DFT results

Task: estimate the AM05 result for Rh_Cu in Pt2CuAl in P4/mmm, #123 (substitution level 1/8).
Answer: density of states within about 0.4 eV of the Fermi energy 0.357 states/eV per atom

Task: estimate the vdW-DF2 result for Nb_Mo in MoAl12 in Im-3, #204 (substitution level 1/4) (remark: doubtful: it includes the strain energy of another functional's geometry).
Answer: substitutional energy 0.39 eV

Q: What does TM give for the (10-10) Ra2SrPo3 surface in P-3m1, #164 (4.4 Å thick film)?
A: The ionization energy is 4.25 eV.

Q: What does PBEsol give for Sb_Ta in NaBa3TaO6 in R-3c, #167 (substitution level 1/4)?
A: The substitutional energy is 4.79 eV.

Q: What does HSE06 give for Au2AgCuIn in R3m, #160 (remark: doubtful: it includes the strain energy of another functional's geometry)?
A: The formation energy per atom is 0.06 eV per atom.

Task: estimate the r2SCAN result for Mg_Bi (6-fold site) in Bi3SbO7 in P-1, #2 (substitution level 1/12).
Answer: total spin magnetic moment of the cell 1 μB and largest local magnetic moment (spin contribution) 0.141 μB

Q: What does r2SCAN give for Cd_Pd in Y2Pd2In in P4/mbm, #127 (substitution level 1/12)?
A: The density of states within about 0.4 eV of the Fermi energy is 0.565 states/eV per atom.

Q: What does HSE06 give for the (010) CoTiRhSe4 surface in Cm, #8 (8.7 Å thick film) (remark: doubtful: it includes the strain energy of another functional's geometry)?
A: The surface formation energy is 0.73 J m-2.

Task: estimate the r²SCAN0 result for Rb2ZnAsH in P21/m.
Answer: computed largest gap near EF 3.059 eV and computed occupied-unoccupied gap 3.059 eV

Task: estimate the r²SCAN+rVV10 result for As substituting for Sn in Ca2Pd4SnSi3 in P-4m2 (1 in 4).
Answer: density of states within about 0.4 eV of the Fermi energy 0.447 states/eV per atom

Task: estimate the HSE06 result for a (100)-cut slab of Sr2Pd2Ga (≈10-Å-thick layer with the outermost Sr substituted by Eu, indices in the ordered crystal's lattice basis).
Answer: electron work function 2.89 eV

Task: estimate the PBEsol result for P_Al^{0} (next to 2 As and 2 P) in Al4PAs2Sb in Amm2, #38 (32-atom supercell, referenced to the pure elements).
Answer: formation enthalpy 2.62 eV

Task: estimate the HSE06 result for Pb_Mg in MgLaPd4In2 in R-3m, #166 (substitution level 1/4).
Answer: density of states within about 0.4 eV of the Fermi energy 0.410 states/eV per atom

Q: What does HSE06 give for S_P^{0} in TlPS3 in Immm, #71 (40-atom supercell)?
A: The computed largest gap near EF is 1.344 eV, the computed occupied-unoccupied gap is 1.072 eV, the total spin magnetic moment of the cell is 1 μB and the largest local magnetic moment (spin contribution) is 0.195 μB.

Task: estimate the SevenNet-l3i5 (machine-learned potential) result for Ta2VIr3Rh3Co3 in P-1.
Answer: bulk modulus K 261 GPa

Task: estimate the HSE06 result for the (110) RhPd5 surface in P4/mmm, #123 (5.8 Å thick film).
Answer: computed energy band gap 0.00 eV

Task: estimate the PBEsol result for Y_Pt^{0} (site 1 of 4) in Y3Pt8Cu in Cm, #8 (36-atom supercell, referenced to the pure elements).
Answer: formation enthalpy 0.13 eV

Q: What does r2SCAN give for the (11-20) La2FeSnO6 surface in R-3, #148 (5.8 Å thick film) (remark: not the ground state)?
A: The conduction band minimum below the vacuum level is 3.87 eV.

When undoped Ga2Se3 (β, Cc) is measured, the band gap is 1.98 eV (300 K, indirect, optical absorption).
Task: estimate the HSE06 result for I_Se (site 2 of 3) in β-digallium triselenide (substitution level 1/30).
Answer: computed largest gap near EF 2.006 eV and computed occupied-unoccupied gap 0.000 eV

Q: What does MACE-MPA-0 (machine-learned potential) give for Sb substituting for Sn in AgBiSnS4 in Imma (1 in 4)?
A: The substitutional energy is 0.71 eV.

Task: estimate the PBEsol result for Ir_Pt in YbPt3 in Pm-3m, #221 (substitution level 1/24) (remark: doubtful: the cells may be in different spin or electronic states, so their differences needn't come from the stated change).
Answer: density of states within about 0.4 eV of the Fermi energy 2.936 states/eV per atom, DOS spin polarization near EF -49.37 % and total spin magnetic moment of the cell 5.171 μB

Task: estimate the PBEsol+D3(BJ) result for the (001) surface of KBH4 in P42/nmc (16.3 Å film).
Answer: computed energy band gap 5.90 eV

When Ga2O3 (C2/m) is measured, the formation enthalpy is -1089 kJ/mol (298 K, Kubaschewski thermochemical tables).
Task: estimate the OFR2 result for corundum-type gallia (remark: doubtful: it includes the strain energy of another functional's geometry).
Answer: formation energy per atom -1.94 eV per atom

Q: What does HSE06 give for Ag_Ru (next to 6 Sc and 2 Sn) in Sc2Ru3Sn in P-3m1, #164 (substitution level 1/18) (remark: doubtful)?
A: The substitutional energy is 0.45 eV.

Q: What does optB88-vdW give for Fe_Ru in RuAl6 in Cmcm, #63 (substitution level 1/4) (remark: doubtful: it includes the strain energy of another functional's geometry)?
A: The substitutional energy is 0.93 eV.

Q: What does HSE06 give for the (100) Pd3AuIn surface in Cmcm, #63 (4.6 Å thick film)?
A: The electron work function is 4.94 eV.

Task: estimate the r2SCAN result for Sn_Ge (9-fold site) in BaPd6Ge4 in P-6m2, #187 (substitution level 1/12).
Answer: density of states within about 0.4 eV of the Fermi energy 0.410 states/eV per atom

Q: What does HSE06 give for W13Cr3 in Amm2?
A: The density of states within about 0.4 eV of the Fermi energy is 0.361 states/eV per atom.

Q: What does PBEsol give for Au3Ag5In4 in P3m1, #156?
A: The density of states within about 0.4 eV of the Fermi energy is 0.304 states/eV per atom.

Task: estimate the LDA result for P_Sb (site 3 of 4) in GaAl4AsSb4 in R3m, #160 (substitution level 1/28) (remark: doubtful: it includes the strain energy of another functional's geometry).
Answer: substitutional energy -0.68 eV

Task: estimate the PBEsol result for N_i^{0} in Pd3NiCu2 in P4/mmm, #123 (24-atom supercell).
Answer: density of states within about 0.4 eV of the Fermi energy 0.853 states/eV per atom, DOS spin polarization near EF -22.84 %, total spin magnetic moment of the cell 2.365 μB and largest local magnetic moment (spin contribution) 0.775 μB

Q: What does LDA give for Ni2CuAl4 in R-3m, #166?
A: The density of states within about 0.2 eV of the Fermi energy is 0.344 states/eV per atom.